compound  space group  case  method  remark  highest zone-center phonon [cm⁻¹]  lab value
AgInPCl  P3m1, #156  -  GGA-PBE  without LO-TO splitting  318  -
Hf2N2S  P-3m1, #164  -  PET-OMat-S+D3(BJ) (machine-learned potential)  without LO-TO splitting  625  -
hexagonal-diamond germanium  P63/mmc, #194  +1.5% (0001) biaxial strain, out-of-plane dimension fixed  GGA-PBEsol  doubtful; without LO-TO splitting  285  unstrained Ge (4-layer polytype, P63/mmc): highest zone-centre phonon 299 cm⁻¹ (powder, Raman)
Cr3Pb intermetallic  Pm-3n, #223  -  r²SCAN  doubtful; without LO-TO splitting  261  -